SbBr3 (C2/m), sheet, 2 layers | RPBE+D3 | theoretical Eg: 2.43 eV
SrF2(001) (Pnma), 11.1 Å thick | PBE0@PBE | theoretical Eg: 8.82 eV
Ag5Cl3IBr (Imm2) | GFN1-xTB (tight binding) | theoretical Eg: 1.66 eV
marcasite-type OsSb2 | r2SCAN | theoretical Eg: 0.49 eV; vs experiment: optical gap 0.21 eV (at 298 K, by diffuse reflectance)
SnSiGe2 (I-42d) | r2SCAN | theoretical Eg: 0.67 eV
TiGeSi(110) (F222), 6.3 Å thick | optB86b-vdW | theoretical Eg: 0.00 eV
IrSi2, (111)-oriented film, roughly 10 Å in thickness, outermost Si sites occupied by Ge | WC+SOC | theoretical Eg: 0.00 eV
CoAuSe4(010) (P2_1/c), 6.0 Å thick | PBE | theoretical Eg: 0.00 eV
Ba2BiNbO6 (I4/m) | HSE06@PBE | theoretical Eg: 3.50 eV; vs experiment: Ba2BiNbO6 (double perovskite, R-3): band gap 2.8 eV (film, 300 K, UV-vis-NIR absorption)
Li5In4 (P-3m1), (11-20) surface, 9.4 Å film | LDA | theoretical Eg: 0.00 eV
HfZr2TiN2 (Amm2) | optB88-vdW | theoretical Eg: 0.00 eV
matlockite (PbFCl) (P4/nmm) | HSE06@PBE | theoretical Eg: 4.43 eV; vs experiment: optical gap 4.59 eV (single crystal, transmission edge)
Ca4Bi2S (Fmmm) | PBEsol+D3(BJ) | theoretical Eg: 0.62 eV
SrPtZnGa(11-20) (R3m), 4.4 Å thick | r²SCAN+SOC | theoretical Eg: 0.00 eV
Li2Na5AgO4 (C2/m) | HSE06@PBE | theoretical Eg: 2.42 eV
InAl2P3(11-20) (P3m1), 4.0 Å thick | HSEsol | theoretical Eg: 2.85 eV